Calculated properties

formula, space group, case, method, remark, result, experiment
Pb3CdSSe3, Cm, "(010) facet, 6.3 Å slab", LDA, -, theoretical E_g (direct) 0.594 eV, -
ordered Hf0.6Zr0.4SSe, Cm, "sheet, 1 monolayer", TASK, -, theoretical E_g (direct) 1.519 eV, -
RaAg2SnS4, I222, -, HSE12s, -, theoretical E_g (direct) 2.340 eV; harmonic mean of the directional hole effective masses 0.488 m_0, -
ordered PbSe0.6Te0.4, Immm, "(010) facet, 12.5 Å slab", SCAN+rVV10, -, theoretical E_g (direct) 1.030 eV, -
NaCl-type sodium hydride, -, "(001) facet, 9.6 Å slab", r2SCAN, -, theoretical E_g (direct) 4.605 eV, -
CsLi2BiBr6, R-3, "(11-20) surface, 10.4 Å film", LDA, -, theoretical E_g (direct) 2.740 eV, -
SbSeCl, C2/m, "sheet, 1 monolayer", mTASK, -, theoretical E_g (direct) 2.438 eV, -
SrZnBiH, P3m1, "(11-20) surface, 9.0 Å film", PBEsol, -, theoretical E_g (direct) 1.331 eV, -
ZrPt2Se5Te, Cm, -, rVV10, -, theoretical E_g (direct) 0.300 eV, -
SnZnO2, Pm, "(010) surface, 11.9 Å film", HSE06, -, theoretical E_g (direct) 2.111 eV, -
In2Sb4Te9, Cm, "sheet, 1 monolayer", sX-LDA, -, theoretical E_g (direct) 0.859 eV, -
ordered MoS0.6Se1.4, Cm, "sheet, 1 monolayer", HISS+SOC, -, theoretical E_g (direct) 1.896 eV, -
FrGaS2, C2/c, "(100) facet, 10.3 Å slab", r2SCAN, -, theoretical E_g (direct) 2.974 eV, -
Fr2Ni3Te4, Fmmm, "(110) facet, 5.7 Å slab", HISS, -, theoretical E_g (direct) 0.466 eV, -
KNa2P, Pmmn, -, HSE06, -, theoretical E_g (direct) 0.864 eV, -
Ca5MgS6, C2/m, "(010) surface, 5.9 Å film", GW (G0W0@r2SCAN), -, theoretical E_g (direct) 3.887 eV, -
AgIn2SbTe2, Cmc21, "(100) facet, 13.7 Å slab", r2SCAN, -, theoretical E_g (direct) 0.565 eV, -
Sc2CS, P63/mmc, "(11-20) facet, 3.4 Å slab", HSE06, -, theoretical E_g (direct) 2.224 eV, -
Ag2SnSe3, Cmc21, "(010) facet, 7.3 Å slab", HSE06, -, theoretical E_g (direct) 1.631 eV, -
BaZnO2 (barium zincate), Pnma, -, LDA, -, theoretical E_g (direct) 2.312 eV, -
ordered In0.25Al0.75As0.25Sb0.75, Cm, "(010) facet, 6.5 Å slab", PBEsol, doubtful: the gap is so narrow that the bands may be crossed or inverted, theoretical E_g (direct) 0.166 eV, -
W2S2SeTe, Cm, "sheet, 1 layer", HSE06+D3, -, theoretical E_g (direct) 2.042 eV, -
Sc2Te3 (scandium(III) telluride), P21/m, "(010) facet, 8.1 Å slab", PBEsol, -, theoretical E_g (direct) 0.974 eV, -
Li2TiN2, P-3m1, "(11-20) facet, 9.1 Å slab", r2SCAN, -, theoretical E_g (direct) 1.962 eV, -
Sr2CaIn2As4, C2/m, "(110) facet, 8.1 Å slab", HISS, -, theoretical E_g (direct) 0.770 eV, -
GeSi6C, R3m, "(11-20) facet, 7.4 Å slab", HSE06, doubtful, theoretical E_g (direct) 0.553 eV, -
Pb3S2I2, C2/m, "(110) surface, 12.3 Å film", WC, -, theoretical E_g (direct) 1.777 eV, -
CdCl2-type cadmium bromide, -, "sheet, 2 layers thick", GLLB-SC, -, theoretical E_g (direct) 5.190 eV, bulk CdBr2 (R-3m): optical gap = 4.96 eV (lowest exciton absorption band)
Pb3SSeTe, P21/m, -, sX-LDA, -, theoretical E_g (direct) 1.228 eV, -
BiVO4 (BVO), C2, "(100) facet, 12.6 Å slab", TASK, -, theoretical E_g (direct) 3.557 eV, -
CdGa2GeO6, C2/c, "(001) facet, 10.5 Å slab", vdW-DF2, -, theoretical E_g (direct) 1.651 eV, -
TlF3 (thallium(III) fluoride), Pnma, "(010) facet, 7.1 Å slab", HSE06, -, theoretical E_g (direct) 3.835 eV, -